[rev-vdW-DF2] MoHfSnS6 (P3m1): D(E) averaged from about 0.2 eV below to about 0.2 eV above EF = 0.208 states/eV per atom
[r²SCAN-L] Ag2Cu7 (P-31m) (remark: doubtful): D(E) averaged from about 0.2 eV below to about 0.2 eV above EF = 0.260 states/eV per atom
[DFT-PBEsol] NiTa4 (I4/m), lattice fixed to that of Ta4Pd: D(E) averaged from about 0.2 eV below to about 0.2 eV above EF = 1.125 states/eV per atom
[DFT-PBEsol] NiCo3Hf2Si4 (P-4m2): D(E) averaged from about 0.2 eV below to about 0.2 eV above EF = 0.652 states/eV per atom, spin polarisation in the vicinity of the Fermi level = 5.46 %, max. atomic spin moment ms = 0.350 μB, E_MCA (positive: easy axis, negative: easy plane) = 0.000 meV atom⁻¹, magneto-crystalline anisotropy energy (MAE) per volume (positive values favour an easy axis) = -0.004 MJ/m³, atomic orbital magnetic moment (most magnetic element) = 0.011 μB
[TM] tetragonal yttrium dicarbide (I4/mmm), +1% uniaxial deformation along [110]: D(E) averaged from about 0.2 eV below to about 0.2 eV above EF = 0.259 states/eV per atom, ⟨vF⟩ = 9.179 10⁵ m/s
[DFT (LDA)] B19 PtV (Pmma): D(E) averaged from about 0.2 eV below to about 0.2 eV above EF = 0.995 states/eV per atom, ⟨vF⟩ = 3.119 10⁵ m/s
[r²SCAN+rVV10] Ni3Pt2B2 (C2/m), under an applied pressure of 1.5 GPa: D(E) averaged from about 0.2 eV below to about 0.2 eV above EF = 0.452 states/eV per atom
[DFT-r2SCAN] BaIr2BAs (I4mm), +1.8% shear strain between [110] and [001]: D(E) averaged from about 0.2 eV below to about 0.2 eV above EF = 0.274 states/eV per atom, E(ε) − E(0) = 0.786 meV atom⁻¹, tangential stress = 0.715 GPa
[DFT-PBEsol] Co2ZrP2 (P-3m1) (remark: doubtful: the average over energy may be far from the value at the Fermi level itself, and can even change the other way): D(E) averaged from about 0.2 eV below to about 0.2 eV above EF = 0.811 states/eV per atom
[revTPSS] RuSb (Pnma): D(E) averaged from about 0.2 eV below to about 0.2 eV above EF = 0.932 states/eV per atom
[v2-sregTM] ZrCo2Si2 (I4/mmm), biaxially strained by -1.5% in the (100) plane: D(E) averaged from about 0.2 eV below to about 0.2 eV above EF = 0.484 states/eV per atom
[DFT-PBEsol] iron monosilicide (P2_1/c), +1.6% [100] uniaxial strain, lateral dimensions fixed: D(E) averaged from about 0.2 eV below to about 0.2 eV above EF = 0.912 states/eV per atom, spin polarisation in the vicinity of the Fermi level = -30.71 %, max. atomic spin moment ms = 0.846 μB, E(ε) − E(0) = 3.524 meV atom⁻¹, tension-positive uniaxial stress = 6.666 GPa
[DFT-r2SCAN] InCuAu2 (P4/mmm): D(E) averaged from about 0.2 eV below to about 0.2 eV above EF = 0.273 states/eV per atom, ⟨vF⟩ = 12.29 10⁵ m/s
[WC] Fe3WSi2 (P4/mmm), under an applied pressure of 12 GPa: D(E) averaged from about 0.2 eV below to about 0.2 eV above EF = 0.492 states/eV per atom
[DFT-r2SCAN] PtCo2GeSi2 (P4/mmm): D(E) averaged from about 0.2 eV below to about 0.2 eV above EF = 0.604 states/eV per atom
[DFT-PBEsol] CoTa2Ge2 (C2/m): D(E) averaged from about 0.2 eV below to about 0.2 eV above EF = 0.612 states/eV per atom
[SOGGA11] Ga2Pd5Sr (Immm), biaxially strained by +1.2% in the (100) plane: D(E) averaged from about 0.2 eV below to about 0.2 eV above EF = 0.304 states/eV per atom
[HSEsol] Mo4IrRhCu2 (P4/mmm): D(E) averaged from about 0.2 eV below to about 0.2 eV above EF = 0.736 states/eV per atom
[DFT-HSE06] Sc4SbTe4 (C2/m), -1% uniaxial deformation along [001]: D(E) averaged from about 0.2 eV below to about 0.2 eV above EF = 0.255 states/eV per atom, E(ε) − E(0) = 0.536 meV atom⁻¹, tension-positive uniaxial stress = -0.637 GPa
[r²SCAN+rVV10] Cu4YLaSi4 (Cmmm): D(E) averaged from about 0.2 eV below to about 0.2 eV above EF = 0.237 states/eV per atom
[r²SCAN+D3(BJ)] VHf2Te6 (C2/m): D(E) averaged from about 0.2 eV below to about 0.2 eV above EF = 0.336 states/eV per atom, spin polarisation in the vicinity of the Fermi level = 44.07 %, G_Hill = 12.68 GPa, Young's modulus (Voigt–Reuss–Hill average) = 32.79 GPa, max. atomic spin moment ms = 1.896 μB, ν_VRH = 0.293
[r²SCAN+D3(BJ)-ATM] Sc2Ca6O (Fm-3m): D(E) averaged from about 0.2 eV below to about 0.2 eV above EF = 1.422 states/eV per atom
[LDA (VWN)] Mo2N (I41/amd): D(E) averaged from about 0.2 eV below to about 0.2 eV above EF = 0.711 states/eV per atom
[DFT (LDA)] Al3Ru (P6_3/mmc), biaxially strained by +2% in the (11-20) plane (remark: doubtful: the average over energy may be far from the value at the Fermi level itself, and can even change the other way): D(E) averaged from about 0.2 eV below to about 0.2 eV above EF = 0.257 states/eV per atom
[PBEsol+SOC] NaCl-type plutonium monoantimonide, biaxially strained by +2.25% in the (001) plane: D(E) averaged from about 0.2 eV below to about 0.2 eV above EF = 3.540 states/eV per atom, max. atomic spin moment ms = 4.656 μB, max. abs. orbital moment on a single atom = 3.035 μB [measured: PuSb (Fm-3m): ordered moment 0.75 μB (for Pu, at a low temperature, by neutron diffraction, on a single crystal)]
[DFT (LDA)] SnAg4Sc5 (P4/mmm), lattice fixed to that of Sc5Ag4Al (remark: doubtful: the average over energy may be far from the value at the Fermi level itself, and can even change the other way): D(E) averaged from about 0.2 eV below to about 0.2 eV above EF = 0.898 states/eV per atom
[DFT-PBEsol] FeCoPt2Ni2 (P-6m2), at 2 GPa: D(E) averaged from about 0.2 eV below to about 0.2 eV above EF = 0.846 states/eV per atom, spin polarisation in the vicinity of the Fermi level = -64.99 %, max. atomic spin moment ms = 2.864 μB
[DFT-HSE06] Sn3Ge2 (Cm), [100], [010] shear strain component = +3.6%: D(E) averaged from about 0.2 eV below to about 0.2 eV above EF = 0.371 states/eV per atom
[BEEF-vdW] CoTi (Pm-3m), -3.6% [111] uniaxial strain, lateral dimensions fixed: D(E) averaged from about 0.2 eV below to about 0.2 eV above EF = 1.004 states/eV per atom, ⟨vF⟩ = 3.297 10⁵ m/s, spin polarisation in the vicinity of the Fermi level = 34.71 %, E_MCA (positive: easy axis, negative: easy plane) = 0.001 meV atom⁻¹, magneto-crystalline anisotropy energy (MAE) per volume (positive values favour an easy axis) = 0.006 MJ/m³, atomic orbital magnetic moment (most magnetic element) = 0.033 μB
[DFT-r2SCAN] Pt3Mo (R-3m): D(E) averaged from about 0.2 eV below to about 0.2 eV above EF = 0.812 states/eV per atom, ⟨vF⟩ = 5.288 10⁵ m/s, G_Hill = 82.93 GPa, Young's modulus (Voigt–Reuss–Hill average) = 225.7 GPa, stiffness matrix element C11 = 407.4 GPa, stiffness matrix element C12 = 250.7 GPa
[MS2] NbWTiC3 (P3m1): D(E) averaged from about 0.2 eV below to about 0.2 eV above EF = 0.357 states/eV per atom
[DFT-r2SCAN] Ca6Cd2N (Fm-3m), +0.5% biaxial strain in the (111) plane: D(E) averaged from about 0.2 eV below to about 0.2 eV above EF = 0.717 states/eV per atom, E(ε) − E(0) = 0.320 meV atom⁻¹, mean biaxial stress (tension positive) = 0.360 GPa